Calculated properties

the Co4Rh (110) surface (I4/m) (4.0 Å thick layer) was studied in DFT-r2SCAN, where its computed band gap equals 0.00 eV. C-type Lu2O7Si2 was studied in DFT-PBE, where its computed band gap equals 4.75 eV. When Lu2O7Si2 (C2/m) is measured, the optical gap is 7.15 eV (10 K, exciton peak in synchrotron VUV luminescence excitation).